{"formula": "Mo3N4Ti", "sg": "P2/m, #10", "case": "(100) biaxial strain, ε = -0.8%", "xc": "PBEsol", "computed energy band gap [eV]": 0.00}
{"formula": "AuSn3", "sg": "P4/mmm, #123", "xc": "PET-OMat-S (machine-learned potential)", "remark": "without LO-TO splitting", "ω_max(Γ) [cm^-1]": 129}
{"formula": "gamma-TiH", "sg": "P42/mmc", "case": "+1.5% biaxial strain in the (001) plane", "xc": "PET-OMAD-S (machine-learned potential)", "remark": "without LO-TO splitting", "ω_max(Γ) [cm^-1]": 1441}
{"formula": "15R-SZn", "sg": "R3m, #160", "case": "pressure: 9 GPa", "xc": "PBEsol", "remark": "without LO-TO splitting", "ω_max(Γ) [cm^-1]": 383, "measured": "SZn (F-43m) at ambient pressure: highest zone-centre phonon 276.9 cm⁻¹ (inelastic neutron scattering at room temperature)"}
{"formula": "ScIn2GaN4", "sg": "Cm", "case": "at 5 GPa", "xc": "HSE06", "computed min. direct gap [eV]": 2.252}
{"formula": "AgS2Y", "sg": "R-3m, #166", "case": "lattice fixed to that of NaYS2", "xc": "HSE06@PBE", "computed min. direct gap [eV]": 3.741}
{"formula": "O4SnTe", "sg": "Cmmm, #65", "xc": "PBEsol", "formation enthalpy [eV per atom]": -1.31}
{"formula": "O5Ti4", "sg": "I4/m, #87", "xc": "LDA", "remark": "doubtful: it includes the strain energy of another functional's geometry", "formation enthalpy [eV per atom]": -3.14}
{"formula": "CdK4P2", "sg": "R-3m, #166", "case": "uniaxial [11-20] strain of +0.8%", "xc": "PBEsol", "atomic volume [Å^3/atom]": 35.2}
{"formula": "GeHfRh", "sg": "P-62m, #189", "case": "ε_biax = +2.25% in the (0001) plane, all other strains zero", "xc": "r2SCAN", "average nearest-neighbor distance [Å]": 2.646, "d_min(Ge–first shell) [Å]": 2.567, "maximum distance from Ge to its first-shell neighbors [Å]": 2.854}
{"formula": "Se5WZr", "sg": "I4mm, #107", "case": "pressure: 1.5 GPa", "xc": "LDA", "remark": "doubtful", "mean density of states in a window of roughly ±0.2 eV centred on E_F [states/eV per atom]": 0.558}
{"formula": "O4Ru", "sg": "C2/c, #15", "case": "pressure: 8 GPa", "xc": "rev-vdW-DF2", "atomic volume [Å^3/atom]": 11.8}
{"formula": "Co6TaW", "sg": "P-6m2, #187", "case": "uniaxial [0001] strain of -2%", "xc": "EAM (force field)", "atomic volume [Å^3/atom]": 12.1}
{"formula": "GeSSe", "case": "sheet, on the lattice of SnSSe", "xc": "PBE", "remark": "doubtful", "VBM depth below vacuum [eV]": 6.98}
{"formula": "Cr2HfMo4Nb", "sg": "P4/mmm, #123", "case": "uniaxial [001] strain of -1%", "xc": "r2SCAN", "lattice parameter a [Å]": 4.435, "cell length c [Å]": 6.202, "calculated density [g cm⁻³]": 10.33, "average nearest-neighbor distance [Å]": 2.698, "d_min(Nb–first shell) [Å]": 2.691, "maximum distance from Nb to its first-shell neighbors [Å]": 2.691}
{"formula": "orthorhombic FeS2", "xc": "GW (G0W0@PBEsol)", "remark": "doubtful: the step to a band edge, which was taken from another method's bands, may not hold here", "computed min. direct gap [eV]": 1.098}
{"formula": "Cd2SeTe", "sg": "P3m1, #156", "xc": "PBEsol", "atomic volume [Å^3/atom]": 31.1}
{"formula": "GaN3Sc2", "sg": "P-3m1, #164", "xc": "GW (G0W0@PBE)", "computed min. direct gap [eV]": 3.088}
{"formula": "Al4Mn4Sr3", "sg": "I-43m, #217", "xc": "PBE", "atomic volume [Å^3/atom]": 22.5}
{"formula": "WC-type NW", "case": "uniaxial [1-100] strain of +0.5%", "xc": "PET-OMat-S (machine-learned potential)", "remark": "without LO-TO splitting", "ω_max(Γ) [cm^-1]": 389}
{"formula": "In2Ge2O5", "sg": "P-3m1", "xc": "rev-vdW-DF2", "calculated density [g cm⁻³]": 6.152, "average nearest-neighbor distance [Å]": 2.252, "lattice parameter a [Å]": 3.359, "cell length c [Å]": 12.56, "average distance from the In site to its 3 nearest neighbors [Å]": 2.091}
{"formula": "geikielite (MgO3Ti)", "sg": "R-3, #148", "xc": "rigid-ion Morse (force field)", "remark": "without LO-TO splitting", "ω_max(Γ) [cm^-1]": 797, "measured": "highest zone-centre phonon 714 cm⁻¹ (powder, 293 K, Raman spectroscopy)"}
{"formula": "Ni2PdRuSi4", "sg": "Pm, #6", "case": "uniaxial [010] strain of +0.75%", "xc": "PBEsol", "lattice parameter a [Å]": 5.503, "lattice parameter b [Å]": 3.096, "cell length c [Å]": 6.071, "calculated density [g cm⁻³]": 7.018, "average nearest-neighbor distance [Å]": 2.333, "d_min(Ni–first shell) [Å]": 2.320}
{"formula": "InS2Tl-II", "xc": "PET-OMAD-S (machine-learned potential)", "atomic volume [Å^3/atom]": 23.4, "measured": "volume 23.39 Å³/atom (diffraction)"}